Computed values

1. YZrSn4 [F-43m]: AM05 V/N 25.2 Å^3/atom
2. BaCaAs2 [No. 187]: r²SCAN V/N 31.6 Å^3/atom
3. TaNiGe [No. 187]: PBEsol (remark: without LO-TO splitting) highest-frequency Γ mode without LO–TO splitting 303 cm^-1
4. TiPd2 [No. 139], -1% axial strain in the [001] direction: HSE06 calculated bandgap energy 0.00 eV
5. germanium disulphide [No. 122], -2.4% axial strain in the [110] direction: PBEsol E(ε) − E(0) 0.728 meV per atom, applied uniaxial stress (σ > 0 for tension) -0.410 GPa
6. LaLuP2 [P4/mmm]: mBEEF formation energy per atom -1.62 eV per atom
7. B2 CoGa [No. 221], under 6 GPa pressure: HSE06 calculated bandgap energy 0.00 eV
8. K2HgSiSSe3 [Cm]: PBEsol+D3(BJ) calculated minimum vertical band gap 0.986 eV
9. LaCdAsO [P4/nmm], on the lattice of LaZnAsO: r²SCAN (remark: without LO-TO splitting) highest-frequency Γ mode without LO–TO splitting 430 cm^-1
10. VWRh6 [No. 123]: SCAN+rVV10 (remark: doubtful: it includes the strain energy of another functional's geometry) formation energy per atom -0.36 eV per atom
11. CaAg2TiS4 [I-4]: PBEsol total (electronic + ionic) dielectric constant 10.9
12. calcium metastannate [No. 12]: r2SCAN+rVV10 theoretical density 5.070 g/cm3, ⟨dNN⟩ 2.045 angstrom, unit-cell parameter a 12.86 angstrom, cell length b 3.267 angstrom, cell length c 6.880 angstrom, β (conventional cell) 110.4 degrees; vs expt.: CaSnO3 (perovskite type, Pnma): density 5.572 g/cm³ (X-ray cell volume)
13. Ta2Co [No. 140]: PET-OMAD-S (machine-learned potential) V/N 15.1 Å^3/atom; vs expt.: volume 15.49 Å³/atom (diffraction)
14. VCrRu2 [No. 123]: PBEsol+DMFT largest lasting magnetic moment of any d shell in the paramagnetic regime 2.108 μB, largest instantaneous d-shell magnetic moment 2.800 μB
15. L12 Mn3Ge [Pm-3m], +2% biaxial strain in the (001) plane: optB86b-vdW net magnetic moment μ 1.28 Bohr magnetons per atom; vs expt.: unstrained Mn3Ge (D0_22, I4/mmm): saturation moment per atom 0.23 μB (298 K, composition Mn3.4Ge)
16. BaLaNO [No. 160], ε_biax = +1% in the (10-10) plane: MACE-MPA-0 (machine-learned potential) V/N 20.3 Å^3/atom